Computed values

* Sn (Pm-3m): PBEsol density 7.121 g/cm³, mean distance to the nearest neighbour 3.025 Å, lattice constant a 3.025 Å, mean distance from the Sn site to its 6 nearest neighbours 3.025 Å; vs experiment: Sn (body-centred tetragonal, I41/amd): density = 7.28 g/cm³
* MgFeO2 (Pmmm): PBE density 4.739 g/cm³, mean distance to the nearest neighbour 2.137 Å, lattice constant a 2.975 Å, lattice constant b 3.091 Å, lattice constant c 4.274 Å, mean distance from the Mg site to its 6 nearest neighbours 2.142 Å
* ordered Hf0.5Ti0.5Se2 (P-4m2): r2SCAN density 6.627 g/cm³, mean distance to the nearest neighbour 2.604 Å, lattice constant a 4.526 Å, lattice constant c 6.634 Å, mean distance from the Se site to its first shell of neighbours 3.017 Å
* rock-salt CdTe (Fm-3m), -0.5% biaxial strain in the (001) plane: PBEsol density 7.484 g/cm³, mean distance to the nearest neighbour 2.978 Å, shortest distance from Cd to its first shell of neighbours 2.978 Å, longest distance from Cd to its first shell of neighbours 3.003 Å, strain normal to the (001) plane 0.356 %; vs experiment: unstrained CdTe (zincblende, F-43m): density = 5.87 g/cm³
* ScGaAs2 (R-3m): PBEsol density 5.632 g/cm³, mean distance to the nearest neighbour 2.674 Å, lattice constant a 3.751 Å, lattice constant c 19.20 Å, mean distance from the As site to its 6 nearest neighbours 2.693 Å
* InLi3O2 (R-3m): PBE density 2.951 g/cm³, mean distance to the nearest neighbour 1.928 Å, lattice constant a 6.108 Å, lattice constant c 8.758 Å, mean distance from the Li site to its 2 nearest neighbours 1.821 Å
* ordered Ge0.5Sn0.5Se0.5Te0.5 (P-6m2): r2SCAN+D3(BJ) density 4.792 g/cm³, mean distance to the nearest neighbour 2.730 Å, lattice constant a 3.903 Å, lattice constant c 20.90 Å, mean distance from the Ge site to its 3 nearest neighbours 2.733 Å
* Ge2SbAlSe5 (P3m1): rev-vdW-DF2 density 5.437 g/cm³, mean distance to the nearest neighbour 2.712 Å, lattice constant a 3.910 Å, lattice constant c 15.89 Å, mean distance from the Se site to its first shell of neighbours 2.793 Å
* Ga3B3N5As (P3m1): r2SCAN+rVV10 density 5.307 g/cm³, mean distance to the nearest neighbour 1.720 Å, lattice constant a 2.805 Å, lattice constant c 17.75 Å, mean distance from the As site to its first shell of neighbours 2.444 Å
* Zr5WN6 (C2/m): PBEsol density 8.745 g/cm³, mean distance to the nearest neighbour 2.233 Å, lattice constant a 10.08 Å, lattice constant b 4.513 Å, lattice constant c 6.369 Å, β of the conventional cell 108.4 °
* NiRu (R-3m): PBEsol density 10.97 g/cm³, mean distance to the nearest neighbour 2.514 Å, lattice constant a 2.606 Å, lattice constant c 24.67 Å, mean distance from the Ru site to its 12 nearest neighbours 2.594 Å
* Sn3Sb4 (P63/m), at 3 GPa: PBEsol density 7.907 g/cm³, mean distance to the nearest neighbour 3.158 Å, shortest distance from Sn to its first shell of neighbours 3.147 Å, longest distance from Sn to its first shell of neighbours 3.267 Å, change in volume -9.780 %
* Fe3Pt2Mn (P4/mmm): PBEsol density 13.02 g/cm³, mean distance to the nearest neighbour 2.596 Å, lattice constant a 2.699 Å, lattice constant c 10.73 Å, mean distance from the Fe site to its first shell of neighbours 2.682 Å
* ScCu3Ga2O6 (C2/m): PBEsol density 5.696 g/cm³, mean distance to the nearest neighbour 1.880 Å, lattice constant a 5.278 Å, lattice constant b 9.142 Å, lattice constant c 5.959 Å, β of the conventional cell 107.2 °
* CaSnO2 (Pmma): PBEsol density 5.212 g/cm³, mean distance to the nearest neighbour 2.239 Å, lattice constant a 4.731 Å, lattice constant b 4.763 Å, lattice constant c 5.395 Å, mean distance from the Sn site to its 5 nearest neighbours 2.353 Å
* Hf4Pt7Ge6 (Im-3m): PBE density 14.40 g/cm³, mean distance to the nearest neighbour 2.681 Å, lattice constant a 8.340 Å, mean distance from the Pt site to its first shell of neighbours 2.614 Å
* Sb2GaP2As (P3m1): PBE density 4.070 g/cm³, mean distance to the nearest neighbour 2.536 Å, lattice constant a 3.864 Å, lattice constant c 14.21 Å, mean distance from the Sb site to its 4 nearest neighbours 2.937 Å
* Y3Sc2InAs6 (P3m1): r2SCAN density 5.535 g/cm³, mean distance to the nearest neighbour 2.821 Å, lattice constant a 4.029 Å, lattice constant c 19.65 Å, mean distance from the As site to its 6 nearest neighbours 2.846 Å
* EuZn2Ge2 (I4/mmm): PBE density 7.090 g/cm³, mean distance to the nearest neighbour 2.714 Å, lattice constant a 4.280 Å, lattice constant c 10.94 Å, mean distance from the Zn site to its 4 nearest neighbours 2.590 Å; vs experiment: a = 4.348, c = 10.589 Å (single crystal, single-crystal X-ray diffraction)
* ordered Sc0.6In0.2Al0.2N (Cm): PBEsol density 5.284 g/cm³, mean distance to the nearest neighbour 2.159 Å, lattice constant a 10.42 Å, lattice constant b 3.137 Å, lattice constant c 7.644 Å, β of the conventional cell 119.3 °
* Mn6CuZnN2 (P4/mmm): LDA density 8.116 g/cm³, mean distance to the nearest neighbour 1.990 Å, lattice constant a 3.678 Å, lattice constant c 7.360 Å, mean distance from the Cu site to its 12 nearest neighbours 2.592 Å
* ordered Hg0.5Cd0.5Se0.5Te0.5 (Pmm2): PBE density 6.460 g/cm³, mean distance to the nearest neighbour 2.756 Å, lattice constant a 4.558 Å, lattice constant b 4.566 Å, lattice constant c 6.418 Å, mean distance from the Hg site to its 4 nearest neighbours 2.799 Å
* ReVS3Te (P3m1): PBE+D3(BJ) density 7.257 g/cm³, mean distance to the nearest neighbour 2.421 Å, lattice constant a 3.185 Å, lattice constant c 12.00 Å, mean distance from the Re site to its 3 nearest neighbours 2.364 Å
* PtSn3P2 (P1): r2SCAN density 7.395 g/cm³, mean distance to the nearest neighbour 2.522 Å, lattice constant a 5.433 Å, lattice constant b 6.068 Å, lattice constant c 8.887 Å, mean distance from the Sn site to its 4 nearest neighbours 2.652 Å